According to PET-OMAD-S (machine-learned potential), delta-WN(11$\bar{2}$0) surface (space group P$\bar{6}$m2) (7.1 Å film) has a surface energy of 1.93 J/m^2.
At the GGA-PBEsol level, a V$_{Ba}^{×}$ center in 2H-BaCoO$_{3}$ (space group P6$_{3}$/mmc) (30-atom cell) shows an average outward breathing displacement of the defect's nearest neighbours of 0.052 Å and a largest displacement of a host atom of 0.088 Å.
According to PET-OMAD-S (machine-learned potential), ordered Al$_{0.5}$In$_{0.5}$Sb$_{0.875}$As$_{0.125}$ (space group Fmm2) has a cell volume per atom of 30.8 Å3/atom.
At the GGA-PBEsol level, La substituting for Hf in HfB2 (space group P-3m1) (1 in 18) shows a density of states N(E) averaged over approximately E$_{F}$ ± 0.4 eV of 0.074 states/eV per atom.
According to GGA-PBEsol, MnCo (space group P-6m2) has a cell volume per atom of 10.0 Å3/atom.
At the LDA level, a sheet of Al3GaTe2SeS (remark: doubtful) shows an E$_{vac}$ − E$_{CBM}$ of 3.99 eV.
According to AM05, Ag substituting for Mg in rutile MgF2 (space group P42/mnm) (under +1.5% of biaxial strain in the (001) plane, 1 in 8) has a total spin magnetic moment of the cell of 1 μ_B and a maximum local spin moment of 0.559 μ_B.
According to HSE03, a neutral Ga vacancy in GaAl5As6 (space group P3m1) (48-atom cell) (remark: doubtful: the moment doesn't fit the electron count, so bands are partly filled on this k-mesh) has a calculated widest gap in the density of states around E$_{F}$ of 1.132 eV, a calculated electronic gap between occupied and empty levels of 0.000 eV, a total spin magnetic moment of the cell of 1.5 μ_B and a maximum local spin moment of 0.289 μ_B.
At the r²SCAN level, Sc$_{4}$AlGaN$_{6}$ (space group C2/m) shows a cell volume per atom of 10.6 Å3/atom.
According to GGA-PBEsol, the (001) surface of rock-salt BaO (space group Fm-3m) (8.4 Å film) has a VBM depth below vacuum of 3.15 eV. As measured, BaO (Fm-3m) has an ionisation energy of 5 eV (photoemission threshold).
At the GGA-PBEsol level, the (001) surface of rutile VO2 (space group P42/mnm) (7.0 Å film) shows a surface energy of 1.44 J/m^2.
According to GGA-PBEsol, tetragonal SrHfO$_{3}$(1 0 0) surface (space group I4/mcm) (8.7 Å film) (remark: doubtful: it includes the strain energy of another functional's geometry) has a surface energy of 1.41 J/m^2.
At the PET-OMat-S (machine-learned potential) level, MnP-type MoAs shows a cell volume per atom of 16.5 Å3/atom.
According to revTPSS, chalcopyrite CdGeAs$_{2}$(1 1 0) surface (4.2 Å film) (remark: doubtful: it includes the strain energy of another functional's geometry) has a surface energy of 0.40 J/m^2.
At the GGA-PBEsol level, Zr substituting for Nb (site 3 of 3) in TaNbCN (space group Pm) (1 in 6) shows a density of states N(E) averaged over approximately E$_{F}$ ± 0.4 eV of 0.392 states/eV per atom.
At the GGA-PBEsol level, a Pb$_{Y}$ center in In$_{2}$YAlN$_{4}$ (space group Pm) (1 in 4) shows a calculated widest gap in the density of states around E$_{F}$ of 0.659 eV and a calculated electronic gap between occupied and empty levels of 0.000 eV.
According to LDA, tetragonal CuZr$_{2}$ (remark: doubtful: it includes the strain energy of another functional's geometry) has a ΔE$_{f}$ of -0.15 eV/atom. As measured, CuZr2 (I4/mmm) has a formation enthalpy of -32.85 kJ/mol (high-temperature calorimetry).
At the RPBE+D3 level, ordered SbOBr$_{0.5}$I$_{0.5}$ (space group P4mm) shows an electron effective mass m* of 0.38 m_0.
According to GGA-PBE, a neutral Co-on-Fe antisite in VFeCoSi (space group F-43m) (32-atom cell, from the pure elements) has a ΔE$_{f}$ of 0.10 eV.
According to PBE0@PBE, a Se$_{S}$ center in orthorhombic GeS (1 in 16) has a calculated widest gap in the density of states around E$_{F}$ of 2.375 eV and a calculated electronic gap between occupied and empty levels of 2.375 eV. Experiment gives undoped GeS (Pnma) a band gap of 1.7 eV (approximate value).
At the HSE06@PBE level, a freestanding sheet of ordered In$_{0.5}$Ga$_{0.5}$S$_{0.5}$Se$_{0.5}$ (space group P6$_{3}$mc) (2 layers) shows a calculated E$_{g}$^dir of 1.982 eV.
According to HSE06@PBE, Li$_{3}$AgCl$_{3}$Br(1 0 0) surface (space group I4mm) (7.8 Å film) has a calculated E$_{g}$ of 4.29 eV.
At the LDA level, a Sb$_{Si}$ center (site 2 of 2) in ordered Sn$_{0.25}$Si$_{0.25}$Ge$_{0.5}$ (space group R3m) (1 in 8) shows a density of states N(E) averaged over approximately E$_{F}$ ± 0.4 eV of 0.132 states/eV per atom.
According to PET-OMAD-S (machine-learned potential), a neutral Ga-on-In antisite (site 2 of 2) in In2GaSb3 (space group P3m1) (under +2% of biaxial strain in the (0001) plane ({111} on the underlying cubic axes), 24-atom cell, from the pure elements) has a ΔE$_{f}$ of 0.01 eV.
At the HSE06@PBE level, a freestanding sheet of MoSSe (space group P$\bar{3}$m1) (2 layers) shows a calculated E$_{g}$^dir of 2.290 eV.
At the MACE-MPA-0 (machine-learned potential) level, KInGa$_{2}$ (space group Fm$\bar{3}$m) shows a bulk modulus K of 25 GPa.
At the PBE+D3(BJ) level, a P$_{Se}$ center in ordered HfSe$_{0.5}$Te$_{1.5}$ (space group P3m1) (1 in 4) shows an energy of substitution of 1.24 eV.
At the LDA level, a V$_{Se}^{×}$ center (site 4 of 4) in a sheet of GeSb$_{2}$Se$_{4}$ (28-atom cell) (remark: doubtful) shows a VBM depth below vacuum of 4.90 eV.
At the RPBE level, the (11-20) surface of Cd2AsCl (space group P3m1) (6.7 Å film) shows a VBM depth below vacuum of 5.12 eV.
At the LDA level, a freestanding sheet of ordered Sn$_{0.5}$Ge$_{0.5}$S (space group P2$_{1}$/m) (1 layer) shows an electron effective mass m* of 0.24 m_0.
According to LDA, a (111)-oriented slab of LiAu$_{3}$ (about 9 Å thick, with Hg for the outermost Au) has a density of states N(E) averaged over approximately E$_{F}$ ± 0.2 eV of 0.189 states/eV per atom.
At the r²SCAN level, a (111)-oriented slab of CaF$_{2}$ (about 13 Å thick, with Br for the outermost F) shows an E$_{vac}$ − E$_{CBM}$ of 3.19 eV.